Calculated properties

formula & space group & case & method & remark & result & expt. \\
\hline
beta-NiAl & - & - & PBEsol & - & DOS within ~0.2 eV of E$_{F}$ 0.406 states/eV per atom; average electron speed at the Fermi level 7.475 10⁵ m/s & - \\
Ag$_{3}$AuIn$_{4}$N$_{4}$I$_{4}$ & C2, #5 & +2.4% uniaxial strain parallel to [010] & PET-OMat-S (machine-learned potential) & - & energy relative to the unstrained structure 1.711 meV atom⁻¹; uniaxial stress (tension positive) 0.914 GPa & - \\
Ga$_{4}$PAs$_{3}$ & Pmm2, #25 & - & AM05 & - & volume per atom 22.4 A^3/atom & - \\
Pb$_{2}$HfTiO$_{6}$ & Fm$\bar{3}$m, #225 & -1.2% uniaxial strain parallel to [110] & r²SCAN & doubtful & effective mass of electrons 0.85 m_e & - \\
CuAu-ordered CuInS$_{2}$ & - & under uniaxial strain of +2% in the [100] direction, other dimensions fixed & r²SCAN & - & energy relative to the unstrained structure 3.219 meV atom⁻¹; uniaxial stress (tension positive) 2.394 GPa & - \\
CeNi2Ge2 & I4/mmm & - & PBEsol & - & a 4.082 Å; unit cell dimension c 9.653 Å; ρ$_{calc}$ 8.318 g/cc; nearest-neighbor distance averaged over all atoms 2.506 Å & a = 4.15, c = 9.854 Å (polycrystal, 295 K, X-ray powder diffraction) \\
InGa$_{2}$P$_{2}$As & P3m1, #156 & - & revPBE+D3(BJ) & - & reciprocal of the direction-averaged inverse hole effective mass 0.149 m_e & - \\
AgAuGa$_{2}$O$_{4}$ & P$\bar{6}$m2, #187 & - & PBEsol & - & lowest zone-center optical phonon frequency (negative if imaginary) 43.08 cm-1 & - \\
Zn$_{2}$STe & P3m1, #156 & - & PBEsol & - & volume per atom 23.5 A^3/atom & - \\
Ta$_{2}$O$_{5}$ & Pmm2, #25 & - & PET-MAD-S 1.6 (machine-learned potential) & - & volume per atom 12.4 A^3/atom & Ta2O5 (Pmmm): volume 12.73 Å³/atom (diffraction) \\
Be$_{2}$PI & P3m1, #156 & with the lattice vectors of Be$_{2}$AsI & PET-OMat-S+D3(BJ) (machine-learned potential) & - & elastic constant C$_{44}$ 5.60 GPa; Poisson's ratio ν$_{H}$ in the Hill approximation 0.242; polycrystalline P-wave velocity 3.756 km s⁻¹; transverse sound velocity v$_{t}$ of the polycrystalline aggregate 2.191 km s⁻¹; Debye temperature from elastic wave velocities 262.9 K & - \\
LiFeNbO$_{4}$ & Imma, #74 & -1.2% uniaxial strain parallel to [100] & LDA & - & highest spin moment of any atom 3.320 Bohr magnetons; energy relative to the unstrained structure 0.517 meV atom⁻¹; uniaxial stress (tension positive) -1.274 GPa & - \\
Hf$_{3}$ZrS$_{8}$ & C2/m, #12 & - & HSE06@PBE & - & calculated smallest valence-to-conduction band gap at the same k-point 1.776 eV & - \\
Zn$_{10}$SSe$_{8}$Te & Cm, #8 & biaxial ε$_{∥}$ = -1%, (001) plane & PET-MAD-S 1.6 (machine-learned potential) & - & energy relative to the unstrained structure 1.722 meV atom⁻¹; average in-plane stress (tensile positive) -1.211 GPa & - \\
half-Heusler YNiBi & - & - & PET-OMAD-S (machine-learned potential) & - & lowest zone-center optical phonon frequency (negative if imaginary) 148.0 cm-1 & - \\
rock-salt HfN & Fm-3m & -1% uniaxial strain along [001] & SevenNet-0 (machine-learned potential) & - & energy relative to the unstrained structure 1.464 meV atom⁻¹; uniaxial stress (tension positive) -4.113 GPa & - \\
KFeSSe & Cc & +3.6% biaxial strain in the (001) plane & PBE & not the ground state & volume per atom 27.8 A^3/atom & - \\
delta-NbN & - & - & PET-MAD-S 1.6 (machine-learned potential) & - & incompressibility 251 GPa & bulk modulus 348 GPa \\
Pb$_{2}$GeSi & R3m, #160 & with the lattice vectors of Sn$_{2}$GeSi & r²SCAN & doubtful & DOS within ~0.2 eV of E$_{F}$ 0.057 states/eV per atom & - \\
LaLi & Pm-3m & on the lattice of LaMg & PBEsol & without LO-TO splitting & maximum zone-center phonon frequency (no LO-TO splitting) 293 cm-1 & - \\
InSbSe3 & R3m & - & r2SCAN+D3(BJ) & - & heat of formation -0.48 eV per atom & - \\
Ir$_{4}$GeSi$_{3}$ & Pm, #6 & - & PBE & - & volume per atom 14.8 A^3/atom & - \\
CuGa$_{2}$SiN$_{4}$ & P$\bar{6}$m2, #187 & (0001) in-plane biaxial strain of +2.25%, no out-of-plane cell relaxation & PBEsol & - & nearest-neighbor distance averaged over all atoms 1.925 Å; shortest N–neighbor distance in the first coordination shell 1.883 Å; longest N–neighbour distance in the first coordination sphere 1.974 Å & - \\
Ga$_{3}$AlAs$_{4}$ & Pc, #7 & - & PW91 & doubtful: it includes the strain energy of another functional's geometry & energy per atom referenced to the Pmm2 atomic arrangement -0.063 meV atom⁻¹ & - \\
KNaNb2O6 & R3m & +1.2% shear strain between [0001] and [1-100] & PBEsol & - & effective mass of electrons 0.75 m_e & - \\
Hf$_{3}$CoPd$_{2}$Ge$_{3}$ & Amm2, #38 & +1.5% [010]/[100] shear strain & PBE & - & nearest-neighbor distance averaged over all atoms 2.563 Å; shortest Co–neighbor distance in the first coordination shell 2.434 Å; longest Co–neighbour distance in the first coordination sphere 2.437 Å & - \\
PbSi$_{5}$C$_{4}$Ge$_{2}$ & R3, #146 & - & r²SCAN & - & ρ$_{calc}$ 5.099 g/cc; nearest-neighbor distance averaged over all atoms 2.023 Å; a 5.995 Å; unit cell dimension c 16.98 Å; average distance from the Pb site to its 4 nearest neighbors 2.446 Å & - \\
FeBr2 & - & sheet & revPBE & - & total magnetic moment per atom 1.33 μB/atom & - \\
WSSe & - & 2D sheet & PBEsol & - & calculated energy gap 1.74 eV & - \\
MgZnO$_{2}$ & P$\bar{4}$m2, #115 & biaxial ε$_{∥}$ = +2.4%, (001) plane & PBEsol & - & reciprocal of the direction-averaged inverse hole effective mass 0.915 m_e; energy relative to the unstrained structure 3.549 meV atom⁻¹; average in-plane stress (tensile positive) 1.951 GPa & - \\
GaAlO$_{3}$ & Cm, #8 & (100) in-plane biaxial strain of -2.4%, no out-of-plane cell relaxation & PBEsol & - & nearest-neighbor distance averaged over all atoms 1.803 Å; shortest O–neighbor distance in the first coordination shell 1.757 Å; longest O–neighbour distance in the first coordination sphere 2.035 Å & - \\
NbW2MoS8 & Pmm2 & +2% biaxial strain in the (010) plane & PBE+D3(BJ) & - & volume per atom 18.3 A^3/atom & - \\